Bulk modulus: calculated and measured

### spinel MnCr2O4
| source | value | notes |
|---|---|---|
| r2SCAN | 189 GPa | calculated |
| r²SCAN+U | 187 GPa | calculated |
| r²SCAN+rVV10 | 194 GPa | calculated |
| experiment | 212 GPa | powder, 300 K, synchrotron XRD in helium-loaded diamond-anvil cell |
| experiment | 199.2 GPa | powder, synchrotron XRD in diamond-anvil cell to 9 GPa |

### TbB4 (P4/mbm)
| source | value | notes |
|---|---|---|
| PBE | 180 GPa | calculated |
| LDA | 198 GPa | calculated |
| PBE0 | 189 GPa | calculated |
| experiment | 176.1 GPa | powder, 295 K, diamond-cell XRD to 10 GPa |

### alpha-SnS (Pnma)
| source | value | notes |
|---|---|---|
| rVV10 | 31.32 GPa | calculated |
| r2SCAN | 25 GPa | calculated |
| LDA | 44.6 GPa | calculated |
| experiment | 36.6 GPa | synchrotron powder XRD under pressure |
| experiment | 38.68 GPa | polycrystal, 97% dense, ultrasonic speeds |

### r-BS (R-3m)
| source | value | notes |
|---|---|---|
| r2SCAN | 45 GPa | calculated |
| r²SCAN+rVV10 | 59.8 GPa | calculated |
| experiment | 42.2 GPa | rhombohedral r-BS, powder, 300 K, synchrotron X-ray diffraction in diamond anvil cell |

### hexagonal Li3P (P63/mmc)
| source | value | notes |
|---|---|---|
| PBEsol | 41.27 GPa | calculated |
| PBE | 40.66 GPa | calculated |
| r2SCAN | 41 GPa | calculated |
| experiment | 30 GPa | hexagonal Na3As-type, powder, 300 K, XRD pressure-volume data |

### hexagonal Li2O2
| source | value | notes |
|---|---|---|
| PBE | 72 GPa | calculated |
| PBEsol | 77.15 GPa | calculated |
| r2SCAN | 81 GPa | calculated |
| experiment | 94.77 GPa | powder, synchrotron XRD in a diamond anvil cell to 57 GPa |

### β-Ag2Te (P21/c)
| source | value | notes |
|---|---|---|
| LDA | 78.85 GPa | calculated |
| PBEsol | 70.75 GPa | calculated |
| r2SCAN | 57.5 GPa | calculated |
| experiment | 66.48 GPa | monoclinic beta-Ag2Te, powder, 300 K, high-pressure XRD |

### beta-SbO2 (C2/c)
| source | value | notes |
|---|---|---|
| r²SCAN+rVV10 | 109 GPa | calculated |
| r2SCAN | 103 GPa | calculated |
| PBEsol | 92.36 GPa | calculated |
| experiment | 105 GPa | powder, 296 K, synchrotron XRD in a diamond anvil cell |

### orthorhombic FeGaO3
| source | value | notes |
|---|---|---|
| r2SCAN | 192 GPa | calculated |
| r²SCAN+U | 193 GPa | calculated |
| experiment | 226 GPa | Pc2_1n |

### uvarovite (Ca3Cr2Si3O12)
| source | value | notes |
|---|---|---|
| PBEsol | 156 GPa | calculated |
| PBE0 | 160 GPa | calculated |
| r2SCAN | 162 GPa | calculated |
| experiment | 155 GPa | uvarovite, powder, 298 K, Birch fit with B' fixed at 5, high-pressure X-ray diffraction |

### reedmergnerite (NaSi3BO8)
| source | value | notes |
|---|---|---|
| PBEsol | 68.8 GPa | calculated |
| LDA | 76.1 GPa | calculated |
| PBE | 68.3 GPa | calculated |
| experiment | 68.7 GPa | triclinic feldspar, B ordered in T1o, high-pressure powder X-ray diffraction |
| experiment | 69.8 GPa | triclinic feldspar, B ordered in T1o, single crystal, 300 K, high-pressure single-crystal X-ray diffraction |
| experiment | 69 GPa | reedmergnerite, single crystal, high-pressure X-ray diffraction |

### LaF3 (P-3c1)
| source | value | notes |
|---|---|---|
| r2SCAN | 113 GPa | calculated |
| experiment | 104.9 GPa | tysonite |

### LaRu2P2 (I4/mmm)
| source | value | notes |
|---|---|---|
| r2SCAN | 126 GPa | calculated |
| PBEsol | 124.8 GPa | calculated |
| PET-OMAD-S (machine-learned potential) | 109.6 GPa | calculated |
| experiment | 105 GPa | ThCr2Si2-type tetragonal (uncollapsed), single crystal, high-pressure single-crystal x-ray diffraction |

### GaF3 (R-3c)
| source | value | notes |
|---|---|---|
| PBEsol | 39.91 GPa | calculated |
| PBE | 36 GPa | calculated |
| PET-OMAD-S (machine-learned potential) | 35.82 GPa | calculated |
| experiment | 28 GPa | powder, angle-dispersive X-ray diffraction up to 10 GPa |

### layered LiCoO2 (R-3m)
| source | value | notes |
|---|---|---|
| PBEsol | 160.3 GPa | calculated |
| r2SCAN | 164 GPa | calculated |
| HSE06 | 167 GPa | calculated |
| experiment | 141 GPa | layered rhombohedral (O3), powder, 300 K, high-pressure synchrotron XRD |
| experiment | 149 GPa | - |
| experiment | 149.2 GPa | - |

### NaNbF6 (Fm-3m)
| source | value | notes |
|---|---|---|
| r2SCAN | 26 GPa | calculated |
| HSE06 | 23 GPa | calculated |
| experiment | 14.6 GPa | high-pressure powder diffraction |